First-principles data

r2SCAN+SOC gives a (001) slab of TiSe$_2$ (Fd-3m, #227) (thickness t = 10.0 Å) an ionisation energy of 5.65 eV.
DFT (LDA) predicts that a sheet of orthorhombic Sb2Se3 (Pnma) (2 layers) has an ionisation energy of 5.04 eV. Experimentally, Sb2Se3 (orthorhombic, Pbnm setting, Pnma) has an ionisation energy of 5.13 eV ((100) face, XPS valence band edge and secondary electron cut-off).
MS0 gives a (11-20) slab of MgHg$_2$Zn$_2$Te$_5$ (R3m, #160) (thickness t = 6.7 Å) an ionisation energy of 5.28 eV.
HISS predicts that the (11-20) surface of TlSbTeO6 (P312) (10.6 Å film) has an ionisation energy of 8.38 eV.
DFT-PBEsol predicts that a (110) slab of GaAlSb$_2$ (I-42d, #122) (thickness t = 17.4 Å) has an ionisation energy of 4.65 eV.
DFT (LDA) gives a (11-20) slab of LaTlSeTe (R3m, #160) (thickness t = 6.7 Å) an ionisation energy of 4.52 eV.
DFT-HSE06 predicts that a (010) slab of NaO (Immm, #71) (thickness t = 4.8 Å) has an ionisation energy of 4.51 eV.
DFT-r2SCAN gives the (110) surface of chalcopyrite AgInSe2 (I-42d) (8.6 Å film) an ionisation energy of 5.89 eV.
DFT-HSE06 gives a (010) slab of Cd$_3$Hg$_2$S$_2$Te$_3$ (Cm, #8) (thickness t = 8.8 Å) an ionisation energy of 5.92 eV.
HSE12 gives a (010) slab of CdHgZn$_2$Te$_4$ (Cm, #8) (thickness t = 4.4 Å) an ionisation energy of 6.16 eV.
HISS predicts that a (11-20) slab of CsScS$_2$ (R3m, #160) (thickness t = 17.2 Å) has an ionisation energy of 4.58 eV.
DFT-r2SCAN predicts that a (10-11) slab of CaZn$_2$Sb$_2$ (P-3m1, #164) (thickness t = 10.2 Å) has an ionisation energy of 4.11 eV.
DFT-r2SCAN gives the (010) surface of Ag2HgSiS3Te (Cm) (7.9 Å film) an ionisation energy of 6.05 eV.
vdW-DF-cx gives a sheet of HfSeTe (Cm) (1 layer) an ionisation energy of 4.90 eV.
TASK gives a (110) slab of LaTl$_5$Te$_4$ (C2/m, #12) (thickness t = 8.9 Å) an ionisation energy of 4.58 eV.
HSE12 predicts that a (010) slab of Al$_3$BNP$_3$ (Cm, #8) (thickness t = 3.5 Å) has an ionisation energy of 6.46 eV.
DFT-PBEsol predicts that a (010) slab of ZrTi$_2$GeO$_8$ (Cmm2, #35) (thickness t = 9.9 Å) has an ionisation energy of 7.13 eV.
DFT (LDA) gives Tl-site Hg in a sheet of CaTlI$_3$ (site fraction 1/6) (remark: doubtful) an ionisation energy of 4.99 eV.
DFT-PBEsol predicts that I substituting for Cl in a sheet of TlOCl (1 in 8) (remark: doubtful) has an ionisation energy of 7.12 eV.
DFT-r2SCAN predicts that the (001) surface of K2UO4 (I4/mmm) (13.2 Å film) has an ionisation energy of 4.17 eV.
DFT-r2SCAN gives a (100) slab of Na$_3$H$_2$I (Immm, #71) (thickness t = 8.6 Å) an ionisation energy of 5.07 eV.
HSE06+D3 gives a sheet of CoC4N2H8O4 (C2/m) (1 layer) an ionisation energy of 6.46 eV.
DFT-PBEsol predicts that a (110) slab of Mg$_2$Cr$_2$O$_7$ (thickness t ≈ 15 Å (ordered-cell indices), S substitution at the outermost O sites) has an ionisation energy of 5.65 eV.
DFT-r2SCAN gives a (010) slab of Pb$_3$Zn$_2$S$_5$ (C2/m, #12) (thickness t = 8.2 Å) an ionisation energy of 5.18 eV.
DFT-r2SCAN gives a (001) slab of BiGaO$_3$ (Pcca, #54) (thickness t = 19.8 Å) an ionisation energy of 4.86 eV.
DFT (LDA) predicts that a two-dimensional crystal of ZrBrCl has an ionisation energy of 4.62 eV.
DFT-r2SCAN predicts that the (11-20) surface of SrCaCu2As2 (P-3m1) (4.2 Å film) has an ionisation energy of 3.72 eV.
HSEsol+SOC predicts that a (100) slab of Ag$_5$F$_3$Br$_2$ (C2/m, #12) (thickness t = 5.1 Å) has an ionisation energy of 6.88 eV.
DFT-PBEsol predicts that a (010) slab of Pb$_4$SnS$_3$Se$_2$ (Cm, #8) (thickness t = 8.4 Å) has an ionisation energy of 4.50 eV.
WC predicts that the (110) surface of SrSnS2 (Pmn21) (11.7 Å film) has an ionisation energy of 2.88 eV.
DFT-PBEsol predicts that a (11-20) slab of BaZn$_2$Sb$_2$ (P-3m1, #164) (thickness t = 6.8 Å) has an ionisation energy of 3.51 eV.
DFT-PBEsol predicts that a (110) slab of SrH$_4$N$_2$ (I4$_1$/amd, #141) (thickness t = 7.7 Å) has an ionisation energy of 4.32 eV.